DFT results

Crystal  Space group  System  Theory  Remark  Cell volume per atom [Å³ per atom]  experimental value
rhombohedral calcium indium cadmium chloride (CaIn2CdCl6)  R3  -  PET-OMAD-S (machine-learned potential)  -  27.9  -
tetragonal SFMO  P4/mmm  ordering with P4/mmm symmetry, 33% of pairs unlike  PBEsol  doubtful  11.9  Sr2FeMoO6 (I4/mmm): volume 12.28 Å³/atom (diffraction)
trigonal intermetallic Mg2Y3Sn  P-3m1  -  r2SCAN  -  26.7  -
trigonal Al4In2As5Sb  P3m1  +1% biaxial strain parallel to (0001)  PBEsol  -  26.0  -
Nb3Sb  Pm-3n  -  r2SCAN  -  18.4  volume 18.19 Å³/atom (diffraction)
monoclinic intermetallic Fe6PtPd  Cm  -  r2SCAN  doubtful: it relaxed to a cell whose proportions differ from the given one's by over 8%  13.0  -
orthorhombic cobalt digermanide  Cmce  +2% axial strain in the [100] direction  r2SCAN  -  14.2  -
tetragonal intermetallic Mg3Lu4Al  P4/mmm  +1.2% biaxial strain parallel to (001)  HSE06  -  25.3  -
K2LaReN4  I-4  -  HSE06  doubtful: it relaxed to a cell whose proportions differ from the given one's by over 8%  20.6  -
tetragonal intermetallic CrRh4NiZn2  P4/mmm  -  r2SCAN  -  12.9  -
cubic perovskite rubidium cadmium fluoride  -  -  HSE06  -  17.7  -
orthorhombic intermetallic Pt2GaSn  Fdd2  -  SOGGA  -  17.9  -
cubic triiron silicide  Fm-3m  -1.5% axial strain in the [111] direction  r2SCAN  doubtful  11.0  unstrained Fe3Si (Fm-3m): volume 11.34 Å³/atom (diffraction)
Ca8Co  Fm-3m  +0.75% uniaxial strain along [110]  HSE12s  -  39.4  -
Ti2PtAl3  Cmmm  -  r2SCAN  -  15.3  -
trigonal Ti4Mg2CN  P-3m1  -  PBEsol  -  14.8  -